DFT results

1. Fe2 Mn3 Ni2 in No. 44, under an applied pressure of 15 GPa: hybrid DFT (HSE06) calculated energy band gap 0.0 eV
2. UNi2Ge2 in I4/mmm, +1% biaxial strain in the (100) plane: PET-OMat-S (machine-learned potential) strain energy per atom 1.624 meV atom⁻¹, mean in-plane stress σ$_{∥}$ (positive = tensile) 1.609 GPa
3. Ge2 Mo1 Ni2 Pd1 in No. 99: DFT (r2SCAN) lattice parameter a 3.609 angstrom, unit cell dimension c 6.246 angstrom, mass per unit volume 9.493 g/cc, mean nearest-neighbour (NN) spacing 2.424 angstrom, d$_{min}$(Ge–first shell) 2.376 angstrom, maximum first-shell Ge–neighbour separation r$_{max}$ 2.632 angstrom
4. Al1 Cl6 Cs2 Tl1 in No. 225, (111) in-plane biaxial strain of +1.5%: DFT-PBEsol (remark: doubtful) electron effective mass 0.43 m₀
5. Al2 As3 B3 Sb2 in No. 44: vdW-DF-cx density of electronic states g(E) within roughly 0.2 eV on either side of the Fermi level 0.068 states/eV per atom
6. Mg2Hg2S3Te in R3m: PET-MAD-S 1.6 (machine-learned potential) formation energy per atom -0.8 eV atom⁻¹
7. Cd1 Mg3 Pb1 Se1 Te4 in No. 8: DFT (LDA) calculated direct band gap 1.770 eV
8. F1 I1 Pb1, ultrathin sheet, uniaxial strain ε$_{yy}$ = -1%, y in-plane and ⊥ shortest lattice vector: SevenNet-0 (machine-learned potential) (remark: without LO-TO splitting) highest optical phonon frequency at Γ 239 cm^-1
9. HfZr2SnTe8 in P2/m: r2SCAN+D3(BJ) mass per unit volume 6.555 g/cc, mean nearest-neighbour (NN) spacing 2.896 angstrom, lattice parameter a 7.078 angstrom, cell parameter along the b axis 3.979 angstrom, unit cell dimension c 13.50 angstrom, ∠(a, c) of the conventional cell 90.07 degrees
10. In2SnF6 in C2/m: DFT (r2SCAN) hole effective mass m$_{h}$* harmonically averaged over directions 1.013 m₀, optical transition energy (median) 5.170 eV
11. Cu1 In2 K1 Se4 in No. 121: MACE-MPA-0 (machine-learned potential) elastic stiffness coefficient c$_{44}$ 6.43 GPa, VRH Poisson's ratio 0.417, polycrystalline longitudinal elastic wave velocity v$_{l}$ 3.209 km/s, transverse sound velocity v$_{t}$ of the polycrystalline aggregate 1.208 km/s, θ$_{D}$^el 130.4 K
12. Mg1 O4 Sn1 Zn1 in No. 8: DFT (r2SCAN) (remark: doubtful: two programs disagree under PBEsol) volume 13 Å^3/atom
13. La1 Sb1 Sc1 in No. 139: DFT-PBEsol formation energy per atom -0.9 eV atom⁻¹
14. C$_{14}$H$_{24}$Ge$_{2}$ in No. 12: DFT (LDA) (remark: doubtful: it includes the strain energy of another functional's geometry) formation energy per atom -0.1 eV atom⁻¹
15. A15 V$_{3}$Sb: DFT (LDA) calculated energy band gap 0.0 eV [measured: band gap 0 eV (A15, a metal, no gap)]
16. S1 Sc2 Te2 in No. 166, (0001) in-plane biaxial strain of +0.8%: r2SCAN+rVV10 lattice parameter a 3.958 angstrom, unit cell dimension c 29.28 angstrom, mass per unit volume 4.730 g/cc, mean nearest-neighbour (NN) spacing 2.795 angstrom, d$_{min}$(S–first shell) 2.779 angstrom, maximum first-shell S–neighbour separation r$_{max}$ 2.779 angstrom
17. Ag1 Cl3 Mg1 in No. 162: DFT-PBEsol (remark: doubtful) hole effective mass m$_{h}$* harmonically averaged over directions 1.617 m₀
18. Gd2 O6 W1 in No. 121: DFT-PBEsol hole effective mass m$_{h}$* harmonically averaged over directions 2.393 m₀, maximum spin magnetic moment on a single atom 6.784 μB
19. Al4 In2 Lu1 Y1 in No. 123: DFT-PBEsol (remark: without LO-TO splitting) highest optical phonon frequency at Γ 272 cm^-1
20. Nb7Si in I4/mmm: DFT (LDA) formation energy per atom -0.1 eV atom⁻¹
21. Mo3 Se4 in No. 148: DFT (r2SCAN) formation energy per atom -0.6 eV atom⁻¹
22. S1 Se4 Te1 W3 in No. 8, under an applied pressure of 4 GPa: GFN1-xTB (tight binding) volume 18 Å^3/atom
23. Li2CaPbCl6 in R3: PET-OMAD-S (machine-learned potential) (remark: without LO-TO splitting) highest optical phonon frequency at Γ 274 cm^-1
24. C$_{14}$H$_{10}$Al$_{2}$Cl$_{4}$O$_{4}$ in No. 2: vdW-DF3-opt2 volume 13 Å^3/atom [measured: volume 13.42 Å³/atom (100 K, diffraction)]
25. FePt in Amm2: DFT (r2SCAN) formation energy per atom -0.2 eV atom⁻¹ [measured: FePt (P4/mmm): formation enthalpy -46 kJ/mol (high-temperature direct synthesis calorimetry)]
26. Hf3 N4 Zr2 in No. 12: DFT (r2SCAN) volume 13 Å^3/atom
27. C3 Ga2 Nb5 in No. 166: DFT (r2SCAN) volume 14 Å^3/atom
28. Bi1 In2 La1 O6 in No. 31, (010) in-plane biaxial strain of +1%: DD-PBE0 calculated direct band gap 4.173 eV, optical transition energy (median) 7.955 eV
29. Cr1 N4 Ti1 V2 in No. 65: hybrid DFT (HSE06) (remark: doubtful) density of electronic states g(E) within roughly 0.2 eV on either side of the Fermi level 0.091 states/eV per atom, electron spin polarization in an energy window around E$_{F}$ 26.17 %, maximum spin magnetic moment on a single atom 2.542 μB
30. LiNbRuSi in F-43m: DFT (LDA) G$_{H}$ 97.85 GPa, VRH Young's modulus 252.7 GPa, elastic stiffness coefficient c$_{11}$ 282.9 GPa, elastic stiffness coefficient c$_{12}$ 161.1 GPa, elastic stiffness coefficient c$_{44}$ 134.4 GPa
31. Hf1 Nb1 Ni1 Ru1 in No. 99: SevenNet-l3i5 (machine-learned potential) (remark: without LO-TO splitting) highest optical phonon frequency at Γ 186 cm^-1
32. N1 Ta3 Zn1 in No. 63, under an applied pressure of 2 GPa: hybrid DFT (HSE06) volume 14 Å^3/atom